Simulation summary

GGA-PBEsol predicts that Ag7Pb (Fm-3m) has a heat of formation of 0.06 eV atom⁻¹. rVV10 predicts that C12H12Br2Cl2CuN2 (P-1) (-1.5% biaxial strain in the (001) plane) has a calculated bandgap of 0.72 eV. GGA-PBEsol gives RuPd3Ge2Si2 (P4mm) (-0.75% biaxial strain in the (001) plane) an atomic volume of 14.3 Å³/atom. r²SCAN+rVV10 predicts that ordered Si0.5Ge1.5N2O (P1) has a calculated smallest direct gap of 3.868 eV. PBEsol+DMFT predicts that Mg2NiAl (P63/mmc) (+0.75% uniaxial strain along [1-100]) has a largest long-lived d-shell local moment in the paramagnetic state of 0.028 μ_B, a largest instantaneous d-shell magnetic moment of 0.901 μ_B and a quasiparticle mass renormalization of 1.069. GGA-PBEsol predicts that caesium auride (CsAu) (Pm-3m) (at a pressure of 4 GPa) (remark: without LO-TO splitting) has a highest Γ-point phonon frequency of 84 cm-1. MACE-MPA-0 (machine-learned potential) gives Ti3MoCo4 (R-3m) an atomic volume of 13.2 Å³/atom. PET-OMAD-S (machine-learned potential) gives CoIn2 (Fddd) (at a pressure of 7.5 GPa) an atomic volume of 16.5 Å³/atom. Measurements on CoIn2 (Fddd) at ambient pressure find a volume of 18.46 Å³/atom (diffraction). r²SCAN predicts that MnNi6Hg (P-6m2) has a net magnetization of 0.91 μB/atom. rVV10 predicts that krypton (Kr) (Fm-3m) (at a pressure of 4.5 GPa) has an atomic volume of 31.3 Å³/atom. MACE-MPA-0 (machine-learned potential) predicts that Hf2ZnAl (P4/mmm) has a heat of formation of -0.27 eV atom⁻¹. rev-vdW-DF2 gives GeBiSbTe4 (Cm) (remark: doubtful: the gap is so narrow that the bands may be inverted) an electron effective mass m* of 0.18 m₀. r²SCAN predicts that MgCd2Zn4Te7 (R3m) (at a pressure of 4 GPa) has an electron effective mass m* of 0.13 m₀. PBEsol+SOC gives PuTe (Pm-3m) a N(E) within ~0.2 eV of E_F of 2.140 states/eV per atom, a largest local spin magnetic moment μ_spin of 5.206 μ_B and a largest absolute orbital contribution to an atom's magnetic moment of 2.306 μ_B. GGA-PBEsol predicts that AuCu (Pm-3m) has an atomic volume of 14.2 Å³/atom. Measurements on AuCu (P4/mmm) find a volume of 14.39 Å³/atom (diffraction). EV93 gives niobium(V) fluoride (NbF5) (P4/n) (at a pressure of 4.5 GPa) an electron effective mass m* of 2.92 m₀. TPSS predicts that RbBaHgBi (F-43m) has an orientationally averaged effective hole mass (harmonic average) of 0.421 m₀. OFR2 gives CrNi3Al2 (Cmmm) (up-up-down magnetic order) (remark: doubtful) an energy relative to the ferromagnetically initialized state of 99.73 meV per Cr atom. HSE predicts that B2Al6N4Sb3As (Cm) (remark: doubtful: it includes the strain energy of another functional's geometry) has a heat of formation of -0.04 eV atom⁻¹. PBEsol+SOC predicts that VS2 (Fmm2) has a N(E) within ~0.2 eV of E_F of 0.584 states/eV per atom, a largest local spin magnetic moment μ_spin of 0.694 μ_B and a largest absolute orbital contribution to an atom's magnetic moment of 0.001 μ_B. MACE-MPA-0 (machine-learned potential) gives MgIn2SnO6 (P-6m2) a VRH shear modulus G of 29.55 GPa, a Young's modulus (Voigt–Reuss–Hill average) of 82.77 GPa, a single-crystal elastic constant C11 of 195.3 GPa, a single-crystal elastic constant C12 of 171.9 GPa, a single-crystal elastic constant C13 of 95.15 GPa and a single-crystal elastic constant C33 of 166.5 GPa. MACE-MPA-0 (machine-learned potential) gives In2Al5As6P (R3m) a heat of formation of -0.40 eV atom⁻¹. MS0 gives CoAgRu6 (P2/m) a N(E) within ~0.2 eV of E_F of 0.886 states/eV per atom, a spin polarization P close to the Fermi level of -2.43 % and a largest local spin magnetic moment μ_spin of 1.867 μ_B. PET-OMat-S (machine-learned potential) gives La2YScO6 (P-6m2) (-3% uniaxial strain along [0001]) a strain energy of 16.60 meV atom⁻¹ and an axial stress under uniaxial loading (tensile positive) of -8.991 GPa. r²SCAN gives LiTaO2 (P-6m2) an atomic volume of 10.1 Å³/atom. GGA-PBEsol predicts that ordered Cd0.125Zn0.875Te (P3m1) has a heat of formation of -0.38 eV atom⁻¹. HSE predicts that MnFePd2 (I4/mmm) (remark: not the ground state) has a N(E) within ~0.2 eV of E_F of 0.415 states/eV per atom, a spin polarization P close to the Fermi level of -56.75 %, a single-crystal elastic constant C11 of 147.2 GPa, a single-crystal elastic constant C12 of 163.3 GPa, a single-crystal elastic constant C13 of 125.3 GPa and a single-crystal elastic constant C33 of 181.2 GPa. HSE predicts that KAuCdS2 (P2/c) (-0.5% strain applied along the [100] axis) has an atomic volume of 27.0 Å³/atom. PBEsol+DMFT gives ordered ScRu2Ga0.5In0.5 (P4/mmm) a largest long-lived d-shell local moment in the paramagnetic state of 0.183 μ_B, a largest instantaneous d-shell magnetic moment of 1.475 μ_B and a quasiparticle mass renormalization of 1.208. HSE12 predicts that K2HgSiTe4 (P4/nbm) (P-42m ordered phase, 100% dissimilar pairs) has a calculated bandgap of 1.67 eV. GGA-PBEsol gives epsilon-tetramanganese nitride a heat of formation of -0.27 eV atom⁻¹. As measured, it has a formation enthalpy of -30.5 kcal/mol (ε, 298 K). HSE gives SrInVF6 (P312) a net magnetization of 0.22 μB/atom.